Computed values

r2SCAN meta-GGA predicts that HgP2Ru (R3m) has a ρ of 7.297 g/cm^3, an average nearest-neighbour interatomic distance of 2.293 Å, an a-axis lattice constant of 3.837 Å, a cell length c of 19.47 Å and an average distance from the Hg site to its 4 nearest neighbors of 2.554 Å. DFT (PBEsol) gives AlCoFeNi (P4mm) a magnetic moment per atom of 1.09 μB per atom. DFT (PBEsol) gives Cd2PCl (R3m) an a-axis lattice constant of 4.289 Å, a cell length c of 20.53 Å, a ρ of 4.436 g/cm^3, an average nearest-neighbour interatomic distance of 2.524 Å, a shortest center-to-vertex distance in the Cl coordination polyhedron of 2.740 Å and a largest Cl–ligand distance in the first coordination shell of 3.034 Å. MACE-MPA-0 (machine-learned potential) predicts that InGaC3N6 (R3c) has a cell volume per atom of 13.1 A^3/atom. PBE+SOC gives Ge3Mo (Pm-3n) a DOS within ~0.2 eV of EF of 0.548 states/eV per atom. optB88-vdW predicts that Ba3HfO9Ti2 (Amm2) (ε_[001] = +2.4%, uniaxial) has a conduction-band effective mass of 0.85 m_0. r2SCAN meta-GGA predicts that SeTeW (P3m1) (at p = 2 GPa) has a density of states at the Fermi energy of 0.261 states/eV per atom and a Fermi velocity averaged over the Fermi surface of 3.948 10⁵ m/s. DFT (PBE) predicts that AlInO3 (R3) has a frequency of the highest optical mode at Γ in the computed cell of 671.6 1/cm and a total energy minus that of the R32 configuration in which 75% of pairs are unlike of 2.334 meV per atom. PBE0@PBE gives HfSnS2Se2 (P3m1) (at 2 GPa) a calculated smallest direct gap of 2.792 eV. DFT (PBE) predicts that Al3As2Sb (I-4m2) has a polycrystalline shear wave velocity of 3.044 km s⁻¹ and a Debye temperature (elastic) of 341.5 K. DFT (PBEsol) gives ordered Sc0.625Al0.375N (P3m1) a harmonic mean of the directional hole effective masses of 0.426 m_0 and a total energy minus that of the P-6m2 configuration in which 75% of pairs are unlike of -26.55 meV per atom. GFN1-xTB (tight binding) predicts that ordered GaSb0.25As0.75 (P-43m) has a compression modulus of 57 GPa. rSCAN predicts that cubic calcium titanate (Pm-3m) has a harmonic mean of the directional hole effective masses of 1.165 m_0. DFT (PBE) predicts that MnCoPtPd (Pmm2) (-0.5% uniaxial strain along [100]) has a DOS within ~0.4 eV of EF of 1.040 states/eV per atom, a largest atomic spin magnetic moment of 3.609 Bohr magnetons, an E_strained − E_unstrained of 0.283 meV per atom and a stress along the uniaxial loading direction (positive for tension) of -1.162 GPa. DFT (PBE) predicts that MoReTe4 (P-6m2) (remark: doubtful: it includes the strain energy of another functional's geometry) has an E_form of -0.01 eV atom⁻¹. DFT (PBEsol) gives CoGeNiSi (P2_1) (ε_[010] = +2%, uniaxial) a cell volume per atom of 11.6 A^3/atom. DFT (PBEsol) gives Al2Cu (I4/mmm) (ε_[100] = +1%, uniaxial) a cell volume per atom of 14.3 A^3/atom. When unstrained Al2Cu (I4/mcm) is measured, the volume is 14.96 Å³/atom (diffraction). r2SCAN+rVV10 predicts that ordered Sr0.5Ca0.5Ag2O2 (C2) has a conduction-band effective mass of 0.95 m_0. r2SCAN meta-GGA gives CuPt-ordered In0.5Ga0.5Sb ((0001)-plane biaxial strain: -1.5%) a cell volume per atom of 31.3 A^3/atom. DFT (PBE) gives monoclinic HfO2 (P21/c) (at 7.5 GPa) (remark: doubtful) a harmonic mean of the directional hole effective masses of 3.211 m_0. DFT-LDA gives ordered SrHf0.5Ti0.5O3 (Amm2) an E_form of -3.66 eV atom⁻¹. r2SCAN meta-GGA predicts that Ba2SnZrO6 (P4/mmm) (remark: without LO-TO splitting) has a highest optical phonon frequency at Γ of 711 1/cm. HSE06 hybrid DFT predicts that ordered Sc0.75Al0.25N (Pm) ((010)-plane biaxial strain: -2%) has a calculated smallest direct gap of 2.693 eV. DFT (PBEsol) predicts that MoSeTe (P-6m2) ((0001)-plane biaxial strain: +0.75%) (remark: doubtful: the gap is so narrow that the bands may be inverted) has a harmonic mean of the directional hole effective masses of 0.910 m_0. DFT (PBE) gives Al3La2O9Sc (P-3m1) (in the La2YAl3O9 lattice) a calculated energy band gap of 2.03 eV. rev-vdW-DF2 gives lead metastannate (PbSnO3) (Cmcm) a calculated smallest direct gap of 2.019 eV. Experimentally, PbSnO3 (Fd-3m) has a band gap of 2.8 eV (powder, UV-vis diffuse reflectance). DFT-LDA predicts that InGa3P4 (Cm) has a harmonic mean of the directional hole effective masses of 0.184 m_0. DFT (PBEsol) predicts that BaHf2O6Pb (P4/mmm) ((001)-plane biaxial strain: +1.6%, cell clamped out of plane) has an E_strained − E_unstrained of 8.877 meV per atom and a direction-averaged in-plane stress σip (positive for tension) of 6.392 GPa. LAK predicts that C3Ge5 (Pmm2) has a DOS within ~0.2 eV of EF of 0.089 states/eV per atom. DFT (PBE) predicts that C5WZr4 (R-3m) has a cell volume per atom of 12.4 A^3/atom. DFT (PBE) gives BrI2Na3 (P-3m1) ((0001)-plane biaxial strain: +3%, cell clamped out of plane) a static dielectric constant ε0 of 10.1. DFT (PBEsol) gives Al2CoTa (P4/mmm) a ρ of 8.674 g/cm^3, an average nearest-neighbour interatomic distance of 2.702 Å, an a-axis lattice constant of 3.821 Å, a cell length c of 3.853 Å and an average distance from the Ta site to its 12 nearest neighbors of 2.709 Å.